When MgZn5S3Se3 (space group P3m1) is calculated with CAM-B3LYP, the calculated smallest direct gap is 5.446 eV.
When orthorhombic Pt2InZn (space group #47) is calculated with HSEsol+SOC, the volume is 15.5 Å³/atom.
When hexagonal TiNiSi (space group #186) is calculated with LDA, the density of states within about 0.2 eV of the Fermi level is 0.314 states/eV per atom.
When rhombohedral ordered Hg0.25Zn0.75Se0.5Te0.5 (space group #160) is calculated with MACE-MPA-0 (machine-learned potential), the elastic constant C44 is 15.92 GPa, the Poisson's ratio (Hill average) is 0.319, the longitudinal speed of sound in a polycrystal is 3.406 km/s, the transverse speed of sound in a polycrystal is 1.755 km/s and the elastic Debye temperature is 191.8 K.
When CdAl2SiN4 (space group I-42m) (at 10 GPa) is calculated with HSE, the calculated band gap is 4.00 eV.
When trigonal ZrSiC2 (space group #156) is calculated with SOGGA11 (remark: without LO-TO splitting), the highest zone-center phonon is 778 cm-1.
We ran HSE on tetragonal ordered La3Zn2Al0.5Ga0.5 (space group #139) and found that its calculated band gap is 0.00 eV.
When delta-CsPbI3 (space group #62) is calculated with MACE-MPA-0 (machine-learned potential), the formation energy is -1.20 eV/atom. In the lab, it shows a formation enthalpy of -538.9 kJ/mol, or -1.117 eV/atom (solution calorimetry in DMSO).